First-principles data

AgF₆Pb (P4₂/m) was studied in r2SCAN, where its largest local moment equals 0.60 μB, its μ_0M_s equals 0.12 T and its magnetic energy difference ΔE = E_other − EFM (lowest-energy other order) equals 2 meV per magnetic atom.

Cu₂F₇Rb (Cmmm) was studied in r2SCAN, where its volume per atom equals 14 Å³ per atom.

SnSe2 (Fd-3m) was studied in PBE, where its volume per atom equals 28 Å³ per atom. As measured, SnSe2 (P-3m1) has a volume of 25.74 Å³/atom (diffraction).

Within PBE, AuRb₃Se₂ (Ibam) is found to have a net magnetization of 0.0 μB/atom.

Hg₆Si₃Te₁₁ (P1) (NM calculation) was studied in r2SCAN, where its volume per atom equals 35 Å³ per atom.

Cd₃K₂PbSb₄ (Cm) was studied in r2SCAN, where its net magnetization equals 0.0 μB/atom.

Within HSE06, BaGeMgSe₄ (Ama2) is found to have a calculated E_gap of 2.7 eV.

potassium metagallate (I4̄2d) was studied in r2SCAN, where its volume per atom equals 15 Å³ per atom. Experiment gives KGaO2 (Pbca) a volume of 15.07 Å³/atom (diffraction).

AlAsH₂Sr (Pnma) was studied in a learned potential, on a structure that the potential relaxed and DFT didn't, where its mean atomic volume of the structure optimised with a machine-learned potential and not with DFT equals 21.29 Å³ per atom, its ΔEf with both energy and relaxation from an ML potential instead of DFT equals -0.629 eV/atom and its ΔE_MLIP vs. competing phases (MLIP-relaxed, not DFT-relaxed) equals 56 meV per atom.

antimony pentafluoride (Cmc2₁) was studied in r2SCAN+U, where its formation enthalpy equals -2.4 eV/atom.

Within HSE06, BiGa₂NaO₆ (R3) is found to have a calculated min. direct gap of 1.86 eV.

Within r2SCAN, potassium silicide (P4̄3n) is found to have a volume per atom of 31 Å³ per atom. Experiment gives it a volume of 31.40 Å³/atom (293 K, diffraction).

CoCr₅S₈ (I4̄m2) was studied in HSE06, where its Eg^HSE06 equals 1.43 eV.

Within HSE06, CaEu₂H₆ (P6̄2m) is found to have a largest local moment of 6.69 μB, a μ_0M_s of 1.39 T and a magnetic energy difference ΔE = E_other − EFM (lowest-energy other order) of 2 meV per magnetic atom.

vacancy-ordered double perovskite cesium platinum iodide was studied in PBE, where its formation enthalpy equals -0.8 eV/atom.

Within r2SCAN, CaF₅La (I4̄m2) is found to have a formation enthalpy of -4.3 eV/atom.